* tetragonal TaVO4 (space group I41md): r²SCAN+U net moment 0.33 μB/atom
* monoclinic CaAl2SiO6 (space group C2): r2SCAN electronic permittivity by r2SCAN 2.98
* monoclinic Sr2TeOF6 (space group Cc): r2SCAN net moment 0.00 μB/atom
* rhombohedral sodium manganese trichloride (NaMnCl3) (space group R-3): r²SCAN+U+rVV10 density 2.68 g/cm³, energy above competing phases 4 meV/atom; vs experiment: density = 2.62 g/cm³ (ilmenite type, 293 K, immersion in toluene)
* rhombohedral MnFeNbO6 (space group R3): r²SCAN+U energy of formation -2.19 eV/atom
* orthorhombic TaNbN3 (space group Pnma): r2SCAN energy of formation -1.19 eV/atom
* monoclinic Na2Ti5O8N2 (space group Cm): r²SCAN+rVV10 energy of formation -2.77 eV/atom
* hexagonal Co2BiTe (space group P-6m2): PBE with spin-orbit coupling in second variation orbital moment of the most magnetic atom in PBE 0.102 μB
* CaCu5-type LaCu5: r2SCAN shear modulus 31 GPa, Young's modulus 84 GPa
* triclinic C6H3N2Cl (space group P1): r²SCAN+D4 energy of formation 0.25 eV/atom
* BaZn2P2 (space group Pnma): HSE06 calculated band gap 0.94 eV
* rhombohedral Li5LaGe2 (space group R-3m): r²SCAN+rVV10 density 3.36 g/cm³, energy above competing phases 28 meV/atom, cohesive energy 3.03 eV/atom, states at Fermi level 0.20 per eV per atom
* monoclinic cobalt dioxide (CoO2) (space group C2/m): r2SCAN calculated band gap 0.30 eV
* rhombohedral PbHgO3 (space group R-3c): r2SCAN density 10.75 g/cm³, energy above competing phases 33 meV/atom, cohesive energy 3.07 eV/atom, states at Fermi level 0.05 per eV per atom
* orthorhombic NiMn(BO3)F (space group Pna21): r²SCAN+U energy of formation -2.25 eV/atom
* orthorhombic LaEu2Be2Si4 (space group Amm2): r2SCAN density 5.23 g/cm³, cohesive energy 4.45 eV/atom, states at Fermi level 0.42 per eV per atom
* CaCu4P2 (space group P42/mnm): HSE06 calculated band gap 0.00 eV
* orthorhombic manganese dioxide (MnO2) (space group Pbcn): r2SCAN largest atomic moment 2.40 μB, magnetisation 0.00 T, lead of parallel spins over the best other order -46.3 meV per magnetic atom; vs experiment: MnO2 (P42/mnm): ordered moment = 2.34 μB (for Mn)
* triclinic K2TlFe3O6 (space group P1): a learned potential, which relaxed it where DFT didn't volume, as a learned potential alone relaxes it 17.41 Å³ per atom, formation energy, as a learned potential alone relaxes it -1.588 eV per atom, energy above rivals, as a learned potential alone relaxes it 62 meV per atom
* tetragonal Li2Mn2OTe2 (space group I4/mmm): r2SCAN largest atomic moment 3.98 μB, magnetisation 0.00 T, lead of parallel spins over the best other order -132 meV per magnetic atom
* orthorhombic Cs2Tl3I7 (space group Amm2): r²SCAN+rVV10 energy of formation -0.94 eV/atom
* antiperovskite YPd3B: r2SCAN volume 15.8 Å³/atom
* ZnVO3 (space group I4mm): r2SCAN calculated band gap 1.48 eV
* rhombohedral Li5CdGeBi (space group R3m): HSE06 calculated least direct gap 0.49 eV, density 5.04 g/cm³, energy above competing phases 21 meV/atom